Simulation summary

## Ba3Sn2O7 (I4/mmm, No. 139)
DD-r²SCANH with spin-orbit coupling results
theoretical band gap: 4.7 eV

## VIr8 (I4/mmm)
r²SCAN+rVV10 results
theoretical band gap: 0.0 eV

## chalcopyrite ZnGeP2
an optimally tuned hybrid with spin-orbit coupling results
theoretical band gap: 1.9 eV
experiment: band gap 2.05 eV (experimental pseudodirect gap quoted from Landolt-Börnstein)

## MgBeSn2P4 (I-4, No. 82)
r²SCAN+rVV10 results
theoretical band gap: 1.5 eV